Simulation summary

| formula | symmetry | case | method | calculated bandgap energy [eV] | measured |
|---|---|---|---|---|---|
| IrCrBiO₆ | #149 | - | r2SCAN+U | 0.49 | - |
| YSr₂SbO₆ | #14 | - | hybrid DFT (HSE06) | 5.78 | - |
| zabuyelite (Li2CO3) | C2/c | start: r²SCAN | GW (G0W0@r2SCAN) | 9.49 | optical gap = 7.5 eV (roughly, between 7.1 and 7.6 eV by the onset's assumed shape, at 295 K, by reflection electron energy loss spectroscopy) |
| Tl3VO4 | Imm2 | - | r2SCAN+rVV10 | 2.59 | - |
| Ag2Se | Cmcm | - | hybrid DFT (HSE06) | 0.98 | Ag2Se (P212121): band gap = 0.2 eV (polycrystal) |
| Ga₄IrNiSc | #123 | - | DFT (r2SCAN) | 0.00 | - |
| antimony monoiodide (SbI) | #12 | - | optB86b-vdW | 0.79 | - |
| Fe₃Mg₃O₈ | #44 | - | r2SCAN+U | 0.00 | - |
| CdCa₂P₂ | #36 | - | DFT-PBE | 1.30 | optical gap = 1.98 eV (at an unstated temperature, by optical measurements) |
| GdLi₂KN₂ | #164 | - | DFT (r2SCAN) | 0.72 | - |
| CuFe2O4 | P1 | - | DFT (r2SCAN) | 0.00 | - |
| Fe₂Mn₂O₅ | #12 | - | DFT (r2SCAN) | 0.00 | - |
| Mo₃BaSe₃ | #176 | - | hybrid DFT (HSE06) | 0.00 | - |
| yttrium(III) hydride (YH₃) | #185 | - | GW (G0W0@r2SCAN) | 1.09 | YH3 (P63cm): optical gap = 2.66 eV (at room temperature, by optical transmission, on an epitaxial film) |
| HgKO | #139 | start: r²SCAN | GW (G0W0@r2SCAN) | 2.76 | - |
| Ta2Fe3Ni | P63/mmc | - | DFT (r2SCAN) | 0.00 | - |